DFT results

| Compound | Symmetry | System | Theory | Remark | Result | observed |
|---|---|---|---|---|---|---|
| rutile TiO2 with 1 Ti replaced by Al and 1 O by F in a supercell of 8 formula units | - | (001) film, biaxial strain ε = 0%, minimum-energy configuration among those sampled, Cm space group, ideal rutile coordinates with a ≤ b | LDA | not checked against measurements | cell parameter a 4.537 Å; b 4.537 Å; c-axis lattice constant 2.914 Å; formula unit volume Vfu 30.00 Å3; maximum angular distortion of the unit cell from 90° 0.8 degrees | - |
| wurtzite AlN with Mg on 12.5% of the cation sites and Hf on 12.5% of the cation sites, with the dopants filling whole columns along c | - | stress-free, Al36Mg6Hf6N48 cell | r2SCAN | not checked against measurements | unit-cell parameter a 3.210 Å; c-axis lattice parameter 5.002 Å | - |
| Heusler Ni2ZrIn | Fm-3m | - | RPBE | - | a-axis lattice constant 6.377 Å | a = 6.288 Å |
| tetragonal TiCu2P | No. 141 | - | r2SCAN | - | a-axis lattice constant 3.500 Å; c-axis lattice parameter 33.180 Å | - |
| NaCl-type AlN with B substituting 6.25% of the cations | - | zero external stress, random alloy modelled by one Al45B3N48 SQS | PBEsol | not checked against measurements | unit-cell parameter a 4.048 Å | - |
| rock-salt Al0.75Sc0.25N with 6.25% of the cations replaced by Mg and 2.08% of the N atoms removed for charge neutrality | - | zero external stress, random alloy modelled by one Al33Sc12Mg3N47 SQS | r2SCAN | not checked against measurements | unit-cell parameter a 4.197 Å | - |
| perovskite-structured CaHfO3 | - | biaxially strained (001) film, ε = 0%, Pnma structure, pseudocubic axes apc ≤ bpc | r²SCAN+rVV10 | not checked against measurements; functionals give different space groups | cell parameter a 3.976 Å; b 3.976 Å; c-axis lattice constant 3.980 Å; formula unit volume Vfu 62.89 Å3; average bond angle at the anions bridging octahedra 146.1 degrees; maximum angular distortion of the unit cell from 90° 1.9 degrees | - |
| layered hexagonal (held flat) Al0.67Sc0.33N with B on 8.33% of the cation sites | - | clamped to the wurtzite phase's (0001) plane at +3% biaxial strain, one quasi-random Al28Sc16B4N48 cell | r2SCAN | not checked against measurements | unit-cell parameter a 3.345 Å; c-axis lattice parameter 4.470 Å | - |
| Pca2₁ Hf0.5Zr0.5O2 with 6.25% Ga on cation sites, compensated by vacancies on 1.56% of O sites | - | zero external stress, random alloy modelled by one Hf15Zr15Ga2O63 SQS | LDA | not checked against measurements | unit-cell parameter a 5.185 Å; lattice parameter b 4.986 Å; c-axis lattice parameter 5.013 Å | - |
| zinc blende Zn0.67Mg0.33O with Be on 8.33% of the cation sites | - | stress-free, one quasi-random Zn28Mg16Be4O48 cell | r2SCAN | not checked against measurements | unit-cell parameter a 4.488 Å | - |
| LaPt | Cmcm | - | r2SCAN | - | a-axis lattice constant 3.9894 Å; b 11.1958 Å; c-axis lattice parameter 4.5333 Å | a = 3.974, b = 11.037, c = 4.558 Å (on the paper's own axes) |
| CrB-type ZrAl | - | axes a < c < b | RPBE | - | a-axis lattice constant 3.388 Å; b 11.001 Å; c-axis lattice parameter 4.319 Å | a = 3.353, b = 10.866, c = 4.266 Å (on the paper's own axes) |
| rock salt AlN with Ca on 16.7% of the cation sites and Ta on 8.33% of the cation sites | - | stress-free, one quasi-random Al36Ca8Ta4N48 cell | LDA | not checked against measurements | unit-cell parameter a 4.208 Å | - |
| zinc blende GaN with Sc on 66.7% of the cation sites | - | stress-free, one quasi-random Sc32Ga16N48 cell | LDA | - | unit-cell parameter a 4.688 Å | - |
| layered hexagonal (held flat) AlN with Y on 16.7% of the cation sites | - | clamped to the wurtzite phase's (0001) plane at -3% biaxial strain, one quasi-random Al40Y8N48 cell | r2SCAN | not checked against measurements | unit-cell parameter a 3.131 Å; c-axis lattice parameter 5.603 Å | - |
| HfCo2Si2 | I4/mmm | - | r2SCAN | - | a-axis lattice constant 3.6992 Å; c-axis lattice parameter 9.5481 Å | - |
| In-doped layered hexagonal AlN (8.33% of cation sites, layers held flat) | - | lattice-matched in plane to wurtzite (0001), biaxially strained by -3%, one SQS supercell (Al44In4N48) | PBEsol | not checked against measurements | unit-cell parameter a 3.052 Å; c-axis lattice parameter 4.807 Å | - |
| Te-substituted Pca2₁ Hf0.5Zr0.5O2, 12.5% of cation sites | - | zero external stress, random alloy modelled by one Hf14Zr14Te4O64 SQS | r²SCAN+rVV10 | not checked against measurements | unit-cell parameter a 5.307 Å; lattice parameter b 5.069 Å; c-axis lattice parameter 5.077 Å | - |
| hexagonal AlB2 | No. 191 | - | PBEsol | - | a-axis lattice constant 2.9975 Å; c-axis lattice parameter 3.2646 Å | a = 3.005, c = 3.253 Å (X-ray powder diffraction) |
| vacancy-compensated Zn-doped wurtzite GaN (Zn on 12.5% of cation sites, vacancies on 4.17% of N sites) | - | zero external stress, random alloy modelled by one Ga42Zn6N46 SQS | LDA | not checked against measurements | unit-cell parameter a 3.171 Å; c-axis lattice parameter 5.168 Å | - |
| anatase-type TiO2 with Zr occupying 1 of the Ti sites in 8 formula units | - | (001) film at +2% biaxial strain, space group P2, the ideal anatase cell's axes a ≤ b | PBEsol | not checked against measurements | cell parameter a 3.872 Å; b 3.872 Å; c-axis lattice constant 9.459 Å; formula unit volume Vfu 35.45 Å3; maximum angular distortion of the unit cell from 90° 0.2 degrees | - |
| rock salt AlN with Mg on 8.33% of the cation sites and Si on 8.33% of the cation sites | - | stress-free, one quasi-random Al40Mg4Si4N48 cell | PBEsol | not checked against measurements | unit-cell parameter a 4.052 Å | - |
| calcium-doped wurtzite ZnO (41.7% of cation sites) | - | zero external stress, random alloy modelled by one Zn28Ca20O48 SQS | r2SCAN | not checked against measurements | unit-cell parameter a 3.509 Å; c-axis lattice parameter 5.141 Å | - |
| GaAs | F-43m | under a constant hydrostatic tension of 2 GPa | r2SCAN | - | a-axis lattice constant 5.726 Å | GaAs (zincblende, F-43m) at ambient pressure: a = 5.653 Å (300 K) |